Crystal; Space group; System; measured; Theory; Result
Cu2MgCr4S8; #166; -; -; r2SCAN meta-GGA; "Curie transition temperature 52 K; mean-field estimate of the ordering temperature 130 K; paramagnetic Curie temperature θ_p 121 K"
ordered Hf0.5Ti0.5Pd2Zn; #123; -; -; r2SCAN meta-GGA; "magnitude of the Ti quadrupole coupling constant 1.76 MHz; highest Ti NQR frequency 0.376 MHz; Pd-site V_zz 0.81 ×10²¹ V/m²; η of the EFG at Pd 0.72; magnitude of the Pd quadrupole coupling constant 12.9 MHz; highest Pd NQR frequency 3.58 MHz"
ZnC4O4·2H2O; #15; -; volume = 10.27 Å³/atom (295 K, diffraction); r2SCAN meta-GGA; cell volume per atom 10.1 Å³ per atom
Cs2TeF6; #164; -; -; r2SCAN + SOC; "VB spin splitting 0.00 meV; linear spin-splitting coefficient for holes 0.00 eV Å; SOC-induced conduction-band spin splitting 0.00 meV; coefficient α of the linear-in-k spin splitting in the conduction band 0.00 eV Å"
Zr3AsN; #63; -; -; r2SCAN meta-GGA; "shear modulus of elasticity 95.9 GPa; Young's modulus 242 GPa; Poisson's ratio (μ) 0.26; mass density 7.21 g/cm³; bulk modulus of elasticity 168 GPa; universal anisotropic index 0.34"
Ba2CoB6O12; #148; -; -; r2SCAN+U; "occupation n_5p per Ba atom 5.9; Ba 5p-band center vs. VBM (occupied states) -11.13 eV; occupation n_3d per Co atom 7.2; Co 3d-band center vs. VBM (occupied states) -2.18 eV; occupation n_2p per B atom 1.1; B 2p-band center vs. VBM (occupied states) -5.98 eV"
LiSc2RuO6; P21/c; -; -; r2SCAN meta-GGA; cell volume per atom 10.3 Å³ per atom
YAu8Al2; #12; -; -; r2SCAN meta-GGA; average interband dielectric loss factor ε″ over the 800–2500 nm band 47
BiScS2; #13; -; -; r2SCAN+rVV10; B_0 68 GPa
TiNbZn; #129; -; -; r2SCAN meta-GGA; "reflectance trough wavelength 500 nm; dip reflectivity R_dip 53 %"
Fe14CoRu; #65; -; -; r2SCAN meta-GGA; "Co magnetic moment 1.94 Bohr magnetons; Ru magnetic moment 0.81 Bohr magnetons"
La2MgGa2; #127; -; -; r2SCAN meta-GGA; "occupation n_5d per La atom 2.2; La 5d-band center vs. E_F (occupied states) -1.38 eV; occupation n_4f per La atom 0.1; La 4f-band center vs. E_F (occupied states) -0.82 eV; occupation n_4s per Ga atom 1.2; Ga 4s-band center vs. E_F (occupied states) -5.78 eV"
Pt6TlSn; #123; -; -; r2SCAN meta-GGA; "unscreened plasma energy of the conduction electrons 2.69 eV; first (lowest) plasmon energy 22.33 eV; solar energy absorption of an opaque layer 39 %; visible light transmittance of a 10 nm film 11 %; width of the hyperbolic region 0.00 eV; average interband dielectric loss factor ε″ over the 800–2500 nm band 31"
BaSr7Mn2Ti6O24; Amm2; -; -; r2SCAN+U; "magnitude of the Mn quadrupole coupling constant 29.8 MHz; highest Mn NQR frequency 8.94 MHz"
La2Zr2O5S2; #139; -; -; r2SCAN meta-GGA; "ratio of bulk modulus to shear modulus 2.42; P-wave velocity V_P 6.25 km/s; transverse sound velocity 3.23 km/s; average speed of sound 3.61 km/s; θ_D 411 K; glass limit of κ_lat 1.0 W m-1 K-1"
SrPdZnSn2; P4/nmm; 119Sn Mössbauer spectrum; -; r2SCAN meta-GGA; mean isomer shift δ with respect to CaSnO3 or SnO2 1.90 mm/s
ZnGa8; #139; -; -; r2SCAN meta-GGA; "interband part of Im ε(ω) at a photon energy of 0.5 eV 170; interband part of Im ε(ω) at a photon energy of 0.75 eV 109; interband part of Im ε(ω) at a photon energy of 1 eV 77; interband part of Im ε(ω) at a photon energy of 1.25 eV 66; interband part of Im ε(ω) at a photon energy of 1.5 eV 47; interband part of Im ε(ω) at a photon energy of 2 eV 16"
CaPd4Bi; F-43m; -; -; r2SCAN meta-GGA; calculated band-gap energy 0.00 eV
Hf4Ni3As8; #115; -; -; r2SCAN meta-GGA; "interband part of Im ε(ω) at a photon energy of 0.5 eV 80; interband part of Im ε(ω) at a photon energy of 0.75 eV 47; interband part of Im ε(ω) at a photon energy of 1 eV 41; interband part of Im ε(ω) at a photon energy of 1.25 eV 38; interband part of Im ε(ω) at a photon energy of 1.5 eV 27; interband part of Im ε(ω) at a photon energy of 2 eV 21"
La8CO4N3; #166; -; -; r2SCAN meta-GGA; "interband part of Im ε(ω) at a photon energy of 3 eV 2.3; interband part of Im ε(ω) at a photon energy of 5 eV 3.2"
BaScBi2; C2/m; -; -; r2SCAN+rVV10; "small-sphere absorption in water over the 400–700 nm range 16 μm²/μm³; small-sphere absorption in water over the 700–1350 nm range 5.8 μm²/μm³"
YTeF; #129; -; -; r2SCAN meta-GGA; cell volume per atom 23.1 Å³ per atom
C6H10CuN8O6; P-1; -; -; r2SCAN+rVV10; average electron effective mass 32.00 m₀
Ag2MgSiS4; I-4; -; -; GW (G0W0@r2SCAN); calculated band-gap energy 3.22 eV
Ni4Sb; #87; -; -; r2SCAN meta-GGA; cell volume per atom 12.1 Å³ per atom
wurtzite BAs; -; -; BAs (zincblende, F-43m): Debye temperature = 800 K; r2SCAN meta-GGA; "ratio of bulk modulus to shear modulus 1.01; P-wave velocity V_P 7.92 km/s; transverse sound velocity 5.17 km/s; average speed of sound 5.66 km/s; θ_D 705 K; glass limit of κ_lat 1.8 W m-1 K-1"
C10H15Cl2N3Zn; #2; -; -; r2SCAN+rVV10; cell volume per atom 9.9 Å³ per atom
RuBiAsO; P4/nmm; -; -; r2SCAN meta-GGA; "average atomic basin volume of ruthenium from Bader analysis 17.4 Å^3; average atomic basin volume of bismuth from Bader analysis 19.6 Å^3; average atomic basin volume of arsenic from Bader analysis 20.4 Å^3; average atomic basin volume of oxygen from Bader analysis 13.0 Å^3"
Cu5AgAu4; P4/mmm; -; -; r2SCAN meta-GGA; "closest Cu–Au contact distance 2.68 angstrom; closest Cu–Ag contact distance 2.69 angstrom"
Sc4Ni2PdAg; #166; -; -; r2SCAN meta-GGA; worst-axis ρ_0λ 11.0 ×10⁻¹⁶ Ω m²
ordered Hf0.5Zr0.5Se3; #6; -; -; r2SCAN+rVV10; "m_h* (∥ b) 0.27 m₀; hole mass along the a-axis 2.1 m₀; effective mass of holes along c* 3.0 m₀"
LiScNiSi; F-43m; -; -; r2SCAN meta-GGA; "average atomic basin volume of lithium from Bader analysis 3.0 Å^3; average atomic basin volume of scandium from Bader analysis 10.7 Å^3; average atomic basin volume of nickel from Bader analysis 16.9 Å^3; average atomic basin volume of silicon from Bader analysis 21.7 Å^3"